| compound | space group | case | expt. | method | remark | top zone-centre optical mode [cm⁻¹] |
|---|---|---|---|---|---|---|
| BeCdSi2As4 | I-4 | -2.25% [001] uniaxial strain | - | DFT-r2SCAN | without LO-TO splitting | 471 |
| intermetallic Mg3Zr2 | R-3m | +3% equibiaxial strain in (0001), other strain components zero | - | EAM (force field) | without LO-TO splitting | 243 |
| intermetallic HfZr2 | P6/mmm | - | - | DFT-PBEsol | without LO-TO splitting | 166 |
| Al2TaC3 | P-3m1 | - | - | DFT-PBEsol | without LO-TO splitting | 667 |
| Cd3Se2Te | P3m1 | - | - | bond-order (force field) | without LO-TO splitting | 219 |
| ordered Sn0.6Si0.3Ge0.1 | R3m | - | - | DFT-r2SCAN | without LO-TO splitting | 362 |
| ordered MgS0.2Se0.8 | R3m | - | - | DFT-PBEsol | without LO-TO splitting | 368 |
| CdHg2STe2 | C222 | - | - | DFT-r2SCAN | without LO-TO splitting | 212 |
| molybdenum aluminum oxide MoAlO4 | Cmmm | cell parameters taken from MoInO4 | - | DFT-HSE06 | without LO-TO splitting | 673 |
| MgHfAu2 | Fm-3m | - | - | SOGGA | without LO-TO splitting | 251 |
| TiTa3Si2 | Fmm2 | - | - | PET-OMat-S (machine-learned potential) | without LO-TO splitting | 423 |
| CdZn4Se2Te3 | R3m | - | - | PET-OMat-S (machine-learned potential) | without LO-TO splitting | 212 |
| TaWRu4Rh2 | C2/m | - | - | DFT-PBEsol | without LO-TO splitting | 266 |
| ZrSnO4 | Cmmm | at 2 GPa | - | DFT-PBEsol | without LO-TO splitting | 757 |
| strontium bismuth oxide Sr2Bi2O7 | Imma | - | - | r2SCAN+D4 | without LO-TO splitting | 688 |
| ordered Ga0.25Al0.75P0.5Sb0.5 | R3m | [11-20]–[1-100] shear strain: +1.2% | - | GAM | without LO-TO splitting | 420 |
| In3Ga3Sb2P4 | Cm | biaxially strained by -1.6% in the (001) plane | - | CHGNet 0.3.0+D3(BJ) (machine-learned potential) | without LO-TO splitting | 287 |
| Y4SbS3 | Cmmm | - | - | DFT-PBEsol | without LO-TO splitting | 319 |
| Mg2Zn2S3Te | Cmmm | on the lattice of Mg2Cd2S3Te | - | DFT-r2SCAN | without LO-TO splitting | 260 |
| Ba6ZrO8 | Fm-3m | - | - | DFT-r2SCAN | without LO-TO splitting | 543 |
| Cd4MgSTe4 | R3m | - | - | PET-MAD-S 1.6+D3(BJ) (machine-learned potential) | without LO-TO splitting | 290 |
| ordered In0.2Ga0.8Sb | R3m | +2.4% equibiaxial strain in (0001), other strain components zero | - | DFT-PBEsol | without LO-TO splitting | 203 |
| GaCl | C2/m | +3.6% shear strain between [100] and [010] | - | optPBE-vdW | without LO-TO splitting | 298 |
| BaSr2CaO4 | Cmmm | -2.4% biaxial strain in the (001) plane, other dimensions held | - | DFT-r2SCAN | without LO-TO splitting | 460 |
| vanadium hafnium sulfide VHfS4 | P-6m2 | - | - | HSE06+D3(BJ) | without LO-TO splitting | 429 |
| In2GaAlP4 | Pm | - | - | PET-OMAD-S (machine-learned potential) | without LO-TO splitting | 409 |
| Al3GaP2As2 | Amm2 | +1.6% uniaxial strain along [100], other dimensions held | - | DFT-PBEsol | without LO-TO splitting | 412 |
| tetragonal molybdenum dioxide | - | [110]–[001] shear strain: +2.4% | MoO2 (monoclinic, P21/c): highest zone-centre phonon 740 cm⁻¹ (film, Raman spectroscopy) | DFT-r2SCAN | without LO-TO splitting | 604 |
| GaSeCl | P21/m | - | - | HSE06+D3 | without LO-TO splitting | 426 |
| tungsten zinc silicide W2ZnSi3 | P4mm | - | - | PET-OMat-S (machine-learned potential) | without LO-TO splitting | 370 |
| intermetallic MoNi3Zn2 | P4/mmm | - | - | DFT-PBEsol | without LO-TO splitting | 267 |
| Cs2PbSe2O8 | R-3m | - | - | DFT-PBEsol | without LO-TO splitting | 884 |